First-principles data

Compound	Symmetry	Functional	Compression modulus [GPa]	observed
trigonal CdMgO3Zn	P3m1, No. 156	PBE	144	-
rhombohedral Fe2Ni3	R-3m, No. 166	MEAM (force field)	180	-
ZrTiSi2	Pmn21	PET-OMat-S (machine-learned potential)	140	-
orthorhombic LiMg2NaO8V2	Amm2, No. 38	CHGNet 0.3.0 (machine-learned potential)	72	-
monoclinic C8Ta7Zr	P2/m, No. 10	MACE-MPA-0 (machine-learned potential)	370	-
cubic CuY	Pm-3m, No. 221	r2SCAN	75	bulk modulus = 70.1 GPa (single crystal, from measured single-crystal elastic constants)
tetragonal O2Sc2Se	I4/mmm, No. 139	PBEsol	106	-
orthorhombic AgAlCu	Imm2, No. 44	MACE-MPA-0 (machine-learned potential)	98	-
LaB2C2	P4/mbm	PET-MAD-S 1.6 (machine-learned potential)	136	-
monoclinic Al2As3In3N2	Cm, No. 8	MACE-MPA-0 (machine-learned potential)	78	-
rhombohedral HfN5Ti4	R-3m, No. 166	PET-MAD-S 1.6 (machine-learned potential)	247	-
rhombohedral Al4GaN5	R3m, No. 160	PBE	189	-
Cu3AgBr4	P-43m	PBEsol	49	-
K2AlF5	P4/mmm	PET-MAD-S 1.6 (machine-learned potential)	36	-
trigonal AlInPSb	P3m1, No. 156	PET-OMat-S (machine-learned potential)	48	-
monoclinic As3Ga4In6P6Sb	Pm, No. 6	PET-MAD-S 1.6 (machine-learned potential)	62	-
rhombohedral GeTe	-	LDA	44	bulk modulus = 35 GPa (synchrotron powder XRD in a diamond anvil cell)
trigonal BaBiCd2Sb	P3m1, No. 156	SevenNet-l3i5 (machine-learned potential)	28	-
Ni3Zn2Sn2	C2/m	PET-OMat-S (machine-learned potential)	96	-
cubic CGe7	P-43m, No. 215	PET-OMAD-S (machine-learned potential)	82	-
Cs2PtI6	Fm-3m	PET-MAD-S 1.6 (machine-learned potential)	9	-
Pb2TeS	P4/mmm	PBEsol	51	-
TiVO4	Pc	SevenNet-l3i5 (machine-learned potential)	189	-
monoclinic AsSSbTe2	C2/m, No. 12	SevenNet-l3i5+D3(BJ) (machine-learned potential)	35	-